Computed values

At the PBE level, α-manganese telluride (remark: not the ground state) shows a density of states within about 0.4 eV of the Fermi level of 0.765 states/eV per atom, a spin polarisation near the Fermi level of -15.16 % and a largest spin moment on one atom of 3.785 μB. In the lab, it shows an ordered moment of 4.62 μB (single crystal, for Mn, 2 K, single-crystal neutron diffraction). According to vdW-DF, orthorhombic Na9Sn4 (Cmcm) (+4.5% shear strain between [010] and [001]) has a density of states within about 0.4 eV of the Fermi level of 0.286 states/eV per atom. According to PBE, hexagonal tungsten trisulfide (WS3) (P6/mmm) (at 2 GPa) has a density of states within about 0.4 eV of the Fermi level of 0.518 states/eV per atom. At the GFN1-xTB (tight binding) level, W3ReS4Se4 (P3m1) (-2% biaxial strain in the (0001) plane) shows a density of states within about 0.4 eV of the Fermi level of 0.290 states/eV per atom. At the revTPSS level, TaNb2N3 (Pmn21) shows a density of states within about 0.4 eV of the Fermi level of 0.096 states/eV per atom. At the PBE level, rhombohedral CaZnFe4O8 (R3m) shows a density of states within about 0.4 eV of the Fermi level of 0.469 states/eV per atom, a spin polarisation near the Fermi level of -19.04 % and a largest spin moment on one atom of 3.468 μB. According to PBEsol, Ti2TaNbSi8 (Cm) (-1% uniaxial strain along [001]) has a density of states within about 0.4 eV of the Fermi level of 0.397 states/eV per atom, an energy relative to the unstrained cell of 0.789 meV/atom and a uniaxial stress, positive in tension of -1.740 GPa. According to r2SCAN, trigonal Ga3N2Sb (P3m1) has a density of states within about 0.4 eV of the Fermi level of 0.169 states/eV per atom. According to PBEsol, trigonal TaHf2Si3C6 (P3m1) (remark: doubtful: the average over energy may be far from the value at the Fermi level itself, and can even change the other way) has a density of states within about 0.4 eV of the Fermi level of 0.177 states/eV per atom. At the PBE level, MoReS2Se2 (Pm) shows a density of states within about 0.4 eV of the Fermi level of 0.182 states/eV per atom. According to rSCAN, trigonal TaGe2Sb (P3m1) has a density of states within about 0.4 eV of the Fermi level of 0.467 states/eV per atom. According to r2SCAN+rVV10, tetragonal ReMoO6 (P4212) (-3% biaxial strain in the (100) plane) has a density of states within about 0.4 eV of the Fermi level of 0.150 states/eV per atom. At the PBEsol level, tetragonal MnFeNi (I4mm) shows a density of states within about 0.4 eV of the Fermi level of 1.235 states/eV per atom and a largest spin moment on one atom of 2.110 μB. At the rSCAN level, CoAl (R-3m) (no spin) shows a density of states within about 0.4 eV of the Fermi level of 0.949 states/eV per atom. According to WC, hexagonal Li4Sr (P63/mmc) (+2.4% uniaxial strain along [0001]) has a density of states within about 0.4 eV of the Fermi level of 0.617 states/eV per atom. According to PBEsol, bcc antimony (remark: doubtful) has a density of states within about 0.4 eV of the Fermi level of 0.604 states/eV per atom and an energy relative to the Pm-3m structure of 127.4 meV/atom. At the PBE+D3(BJ) level, orthorhombic SbNbCl4I4 (Pmmm) (remark: doubtful: the cells may differ in a second way, such as a distortion that only some of them made, so their differences needn't come from the stated change) shows a density of states within about 0.4 eV of the Fermi level of 0.274 states/eV per atom and an energy relative to the Imm2 order of 36.60 meV/atom. According to PBE, orthorhombic LiInTaP3 (Ama2) has a density of states within about 0.4 eV of the Fermi level of 0.340 states/eV per atom. According to PBEsol, γ′-Fe4C (Pm-3m) (no spin) has a density of states within about 0.4 eV of the Fermi level of 2.016 states/eV per atom. According to r2SCAN, TiNb5CN5 (P3m1) (at 8 GPa) has a density of states within about 0.4 eV of the Fermi level of 0.407 states/eV per atom. At the r2SCAN+D3(BJ) level, monoclinic WMo2VSe8 (Pm) shows a density of states within about 0.4 eV of the Fermi level of 0.351 states/eV per atom. At the PBEsol level, monoclinic Hf3TaTi2N6 (C2/m) (-1.5% biaxial strain in the (001) plane) shows a density of states within about 0.4 eV of the Fermi level of 0.394 states/eV per atom, an energy relative to the unstrained cell of 9.476 meV/atom and a mean in-plane stress, positive in tension of -9.669 GPa. According to GFN1-xTB (tight binding), orthorhombic Mo3ReS8 (Pmm2) (+1% uniaxial strain along [100], other dimensions held) has a density of states within about 0.4 eV of the Fermi level of 0.232 states/eV per atom. At the RPBE level, orthorhombic RuMoSi4 (Cmme) shows a density of states within about 0.4 eV of the Fermi level of 0.184 states/eV per atom. At the PBEsol level, orthorhombic MoGeSi (Pnma) (+2.4% biaxial strain in the (001) plane) shows a density of states within about 0.4 eV of the Fermi level of 0.122 states/eV per atom, an energy relative to the unstrained cell of 19.46 meV/atom and a mean in-plane stress, positive in tension of 8.526 GPa. According to r2SCAN, monoclinic HfV3O8 (C2/m) has a density of states within about 0.4 eV of the Fermi level of 0.389 states/eV per atom, a spin polarisation near the Fermi level of 99.72 % and a largest spin moment on one atom of 1.116 μB. According to PBE, trigonal GeGa2Sb2Te7 (P-3m1) (remark: doubtful) has a density of states within about 0.4 eV of the Fermi level of 0.289 states/eV per atom. At the PW91 level, MnFe2CoNi8 (Pmm2) (+2.4% uniaxial strain along [010]) shows a density of states within about 0.4 eV of the Fermi level of 0.839 states/eV per atom, a spin polarisation near the Fermi level of -35.52 % and a largest spin moment on one atom of 3.268 μB. According to LAK, monoclinic HfNb2TiO8 (Pm) (at 4 GPa) has a density of states within about 0.4 eV of the Fermi level of 0.422 states/eV per atom. According to r2SCAN, monoclinic W3TaSe5Te3 (Pm) (remark: doubtful) has a density of states within about 0.4 eV of the Fermi level of 0.285 states/eV per atom. According to r2SCAN, monoclinic ZrMo3Te8 (Pm) has a density of states within about 0.4 eV of the Fermi level of 0.476 states/eV per atom. According to LDA, orthorhombic Mo3SnS4Se4 (Pmm2) (-1.5% biaxial strain in the (010) plane) has a density of states within about 0.4 eV of the Fermi level of 0.242 states/eV per atom.